Computed values

SrLa2S2H4 (I4/mmm) by PBEsol+D3(BJ)+SOC → mean atomic volume 16.2 Å³ per atom
strontium gold arsenide (Sr2AuAs) (Fm-3m) by WC → calculated electronic band gap 0.44 eV
potassium gallium cobalt oxide (K2GaCoO4) (Pm) by DFT (PBEsol) → magnetic moment 0.00 Bohr magnetons per atom
indium aluminum nitride (In2AlN3) (P-3m1), at 6 GPa by PET-OMat-S (machine-learned potential) → average κ_L at 300 K 7.973 W/(m·K), phonon thermal conductivity perpendicular to the c-axis at 300 K 7.797 W/(m·K), c-axis lattice thermal conductivity at 300 K 8.324 W/(m·K), average κ_L at 300 K (isotopically pure) 7.979 W/(m·K)
indium gallium selenide (In5GaSe6) (Cm) by PET-OMat-S+D3(BJ) (machine-learned potential) → Hill shear modulus 14.20 GPa, Young's modulus (Voigt–Reuss–Hill average) 35.97 GPa, Γ-point frequency of the computational cell's topmost phonon branch 248.2 cm⁻¹, mixing enthalpy with respect to C2/m GaSe and C2/m InSe 4.226 meV atom⁻¹, Poisson's ratio ν_H in the Hill approximation 0.266
face-centered cubic Au by DFT (PBEsol) → mean atomic volume 17.0 Å³ per atom; vs measured: volume = 16.88 Å³/atom (293 K, diffraction)
GdCo2Si2 (I4/mmm) by DFT (PBEsol) → magnetic moment 0.00 Bohr magnetons per atom
In3Al2As2P3 (Imm2) by DFT (PBEsol) → mean atomic volume 24.3 Å³ per atom
intermetallic Sr2CoIrIn4 (Amm2) by PET-OMat-S (machine-learned potential) → mean atomic volume 24.4 Å³ per atom
BaCdCO3F2 (P63/m) by DFT (r2SCAN) → ε(0) 15.9
lutetium thallium sulfide (LuTlS2) (R-3m) by DFT (PBEsol) → mean atomic volume 24.0 Å³ per atom
In2BiTe (R-3m) by hybrid DFT (HSE06) → mean atomic volume 30.1 Å³ per atom
HfV2C2N (P3m1) by r2SCAN-L → mean atomic volume 10.0 Å³ per atom
intermetallic Zn3Ag (Cmmm) by DFT (r2SCAN) → near-Fermi-level density of states (DOS, window half-width ≈ 0.2 eV) 0.240 states/eV per atom, mean carrier speed at the Fermi energy 11.30 10⁵ m/s, Drude plasma energy ħω_p averaged over directions 9.020 eV, direction-averaged resistivity scaling figure of merit (ρ_0λ) 8.466 10⁻¹⁶ Ω m²
BaCaMo4O8 (Amm2) by DFT (PBEsol) → compression modulus 203 GPa
Rb3LuBr4Cl2 (P-1) by HISS → calculated electronic band gap 6.18 eV
α-TiCr2, +1% uniaxial strain along [111], other dimensions held by hybrid DFT (HSE06) → lowest optical-branch frequency at the BZ center (negative for an imaginary mode) 238.1 cm⁻¹
HgMoO4 (C2/c), +2.4% uniaxial strain along [100] by DFT (r2SCAN) → lowest optical-branch frequency at the BZ center (negative for an imaginary mode) 64.68 cm⁻¹, one-third of the trace of the high-frequency dielectric tensor 5.113, orientationally averaged refractive index in the long-wavelength limit 2.261
intermetallic NbIrCo (P63/mmc), +3.6% uniaxial strain along [11-20], other dimensions held by DFT (r2SCAN) (remark: without LO-TO splitting) → highest-frequency Γ mode without LO–TO splitting 231 cm⁻¹
CoSnSi (P21/m) by DFT (PBEsol) → compression modulus 124 GPa
Zr3SiC (Pm-3m) by DFT (PBEsol) → calculated electronic band gap 0.00 eV
tin silicide (SnSi2) (I41/amd), -2.25% biaxial strain in the (001) plane by hybrid DFT (HSE06) → calculated lowest direct band-gap energy E_dir 0.718 eV
rhodium platinum germanide (RhPtGe) (F-43m) by SCAN → near-Fermi-level density of states (DOS, window half-width ≈ 0.2 eV) 0.343 states/eV per atom, mean carrier speed at the Fermi energy 8.705 10⁵ m/s
In2AlGaB2N6 (P1) by M06-SX → calculated electronic band gap 3.16 eV
intermetallic NbRuRhAl (I-4m2) by hybrid DFT (HSE06) (remark: without LO-TO splitting) → highest-frequency Γ mode without LO–TO splitting 316 cm⁻¹
NbMo7C4 (P3m1) by DFT (r2SCAN) → calculated electronic band gap 0.00 eV
orthorhombic BaSi2 (Pnma), +0.8% biaxial strain in the (010) plane by DFT (r2SCAN) → distance from Si to its farthest first-shell neighbor 2.415 Å, lattice strain perpendicular to the (010) planes -0.532 %
intermetallic Ti4GaSn (P-6m2), -4.5% biaxial strain in the (11-20) plane by DFT (PBEsol) → near-Fermi-level density of states (DOS, window half-width ≈ 0.2 eV) 0.908 states/eV per atom, strain energy 57.89 meV atom⁻¹, mean in-plane stress σ_∥ (positive = tensile) -14.02 GPa
Sn2GeSi (Pmm2), at 0.5 GPa by DFT (r2SCAN) → distance from Si to its farthest first-shell neighbor 2.600 Å, change in cell volume -0.845 %
scandium zirconium magnesium nitride (ScZr2MgN) (P4/mmm), +2.4% biaxial strain in the (001) plane, other dimensions held by hybrid DFT (HSE06) → lowest optical-branch frequency at the BZ center (negative for an imaginary mode) 177.2 cm⁻¹
CaGeSeO6 (P312) by HISS+SOC (remark: without LO-TO splitting) → highest-frequency Γ mode without LO–TO splitting 796 cm⁻¹
intermetallic Ti3In (I4/mmm) by PBEsol+DMFT → largest long-lived d-shell local moment in the paramagnetic state 0.225 Bohr magnetons, largest instantaneous d-electron local moment 1.683 Bohr magnetons, quasiparticle mass enhancement 1.258